We ran DFT-PBEsol on trigonal strontium indium arsenide SrInAs [No. 156] and found that its theoretical maximum bandgap in the neighbourhood of the Fermi energy is 0.365 eV and its theoretical E_LUMO − E_HOMO is 0.365 eV. We ran PBE+U on ScBi2FeO6 [R3] and found that its theoretical maximum bandgap in the neighbourhood of the Fermi energy is 2.287 eV and its theoretical E_LUMO − E_HOMO is 2.287 eV. When monoclinic Ge3Si3N8 [No. 5] is calculated with DFT (LDA), the theoretical maximum bandgap in the neighbourhood of the Fermi energy is 3.414 eV and the theoretical E_LUMO − E_HOMO is 3.414 eV. When a neutral Sb-on-As antisite defect (Sb_As) in triclinic BiSbAs2O10 [No. 2] (supercell size: 28 atoms) is calculated with DFT-PBE (remark: doubtful), the theoretical maximum bandgap in the neighbourhood of the Fermi energy is 1.085 eV. When undoped ZrSe2 (P-3m1) is measured, the band gap is 1.2 eV. We ran r²SCANh on substitutional Nb on the Zr site (Nb_Zr) in monoclinic zirconium selenide ZrSe2 [No. 14] (12.5% Nb substitution) and found that its theoretical maximum bandgap in the neighbourhood of the Fermi energy is 0.874 eV, its theoretical E_LUMO − E_HOMO is 0.874 eV, its M_tot per cell is 1 Bohr magnetons and its maximum local spin moment is 0.894 Bohr magnetons. In the lab, undoped La2O3 (P-3m1) shows a band gap of 5.4 eV. When substitutional Y on the La site (Y_La) in A-La2O3 (on 1 of 12 sublattice sites) is calculated with HSE06@PBE, the theoretical maximum bandgap in the neighbourhood of the Fermi energy is 5.633 eV and the theoretical E_LUMO − E_HOMO is 5.633 eV. We ran HSE06@PBE on a neutral As monovacancy (V_As) (site 2 of 2) in trigonal Cs3As5O9 [No. 157] (supercell size: 34 atoms) (remark: doubtful) and found that its theoretical maximum bandgap in the neighbourhood of the Fermi energy is 2.105 eV. Experimentally, MgO (Fm-3m) has a band gap of 7.7 eV (rock salt). When the magnesium oxide MgO is calculated with rSCAN, the theoretical maximum bandgap in the neighbourhood of the Fermi energy is 5.755 eV and the theoretical E_LUMO − E_HOMO is 5.755 eV. In experiments on Mg2SiO4 (forsterite, Pnma), the band gap is 8.8 eV. When γ-Mg2SiO4 is calculated with HSEsol, the theoretical maximum bandgap in the neighbourhood of the Fermi energy is 6.840 eV and the theoretical E_LUMO − E_HOMO is 6.840 eV. As measured, AlGa3N4 (alloy, P63mc) has a band gap of 3.95 eV (film, 106 nm, 300 K, spectroscopic ellipsometry). When substitutional B on the Al site (B_Al) in cubic aluminum gallium nitride AlGa3N4 [No. 215] (on 1 of 4 sublattice sites) is calculated with HSE06@PBE, the theoretical maximum bandgap in the neighbourhood of the Fermi energy is 3.684 eV and the theoretical E_LUMO − E_HOMO is 3.684 eV. Experiment gives WSSe (P3m1) an optical gap of 1.89 eV (film, 1 layer, 4 K, reflectance contrast and photoluminescence). We ran PBE0@PBE on monoclinic WSSe [No. 6] and found that its theoretical maximum bandgap in the neighbourhood of the Fermi energy is 2.016 eV and its theoretical E_LUMO − E_HOMO is 2.016 eV. We ran SCAN on a neutral Ti-on-Sr antisite defect (Ti_Sr) (site 1 of 2) in trigonal SnTi2Sr2BaO9 [No. 156] (supercell size: 30 atoms) and found that its theoretical maximum bandgap in the neighbourhood of the Fermi energy is 2.142 eV and its theoretical E_LUMO − E_HOMO is 0.151 eV.